Simulation summary

crystal, space group, theory, ΔEf [eV atom⁻¹], measured
Y2CF2, P-3m1, r2SCAN meta-GGA, -2.7, -
CsCl-type CaPd, -, r2SCAN meta-GGA, -0.7, -
Bi1 Ca1, Fm-3m, r2SCAN meta-GGA, -0.7, -
F6 Ga1 Hg1 Li1, P-31c, r2SCAN meta-GGA, -2.5, -
Be3AsP, Cc, r2SCAN+rVV10, -0.3, -
Li1 O3 Pa1, R3c, DFT (PBEsol), -3.2, -
Cl6 Cs1 Hf1 K1, P-43m, r2SCAN meta-GGA, -2.3, -
Al1 Zr3, Pm-3m, DFT (PBEsol), -0.3, -
SrLa2H4O2, I4/mmm, r2SCAN meta-GGA, -1.8, -
As1 F6 Na1, C2, r2SCAN meta-GGA, -2.6, -
B2 Cu1 Ir4, Immm, r2SCAN meta-GGA, -0.1, -
F6 Nb1 Zn1, Fm-3m, r2SCAN meta-GGA, -3.0, -
NiPdTe2, R3m, r2SCAN meta-GGA, -0.2, -
Ba2 Ni1 O3, Immm, r2SCAN meta-GGA, -2.3, -
K1 Sb1 Sn1, R3m, r2SCAN+rVV10, -0.4, -
delta3-MoN, -, r2SCAN meta-GGA, -0.5, MoN (phase not stated): formation enthalpy -70 kJ/mol
Hg1 Rb2 Te2, Ibam, r2SCAN+rVV10, -0.9, -
Cd1 F3 Tl1, Pm-3m, r2SCAN meta-GGA, -2.3, -
F6 Ge1 Pb1, R-3m, r2SCAN meta-GGA, -2.7, -
La2Ni2I, P63/mmc, r2SCAN+rVV10, -0.8, -
Li1 Mn1 Se2, P3m1, r2SCAN meta-GGA, -0.8, -
Hg1 O3 Pb1, R-3c, DFT (PBEsol), -0.6, -
Br3 Cl1 F2 Rb2, R3m, r2SCAN meta-GGA, -1.5, -
Br1 K1 O3, R3m, HSE06 hybrid DFT, -0.6, "formation enthalpy -360 kJ/mol (at 298 K, from a table of recommended values)"
As1 Dy2 Ni2, P63/mmc, r2SCAN meta-GGA, -0.9, -
Ag1 Br1, P-3m1, vdW-DF-cx, -0.2, Ag1 Br1 (Fm-3m): formation enthalpy -99.2 kJ/mol (298 K)
Ac1 Au3 Ba2 Si3, P-6m2, r2SCAN+rVV10, -0.7, -
Mo1 Nb1 Re1 W1, F-43m, rev-vdW-DF2, -0.1, -
DyScOS2, P4/nmm, r2SCAN meta-GGA, -2.8, -
Br4 Cl1 La1 O4, P1, r2SCAN+rVV10, -0.9, -
LiAlB2, R-3m, r2SCAN meta-GGA, -0.2, -
LaBiS, P4/nmm, r2SCAN meta-GGA, -1.7, -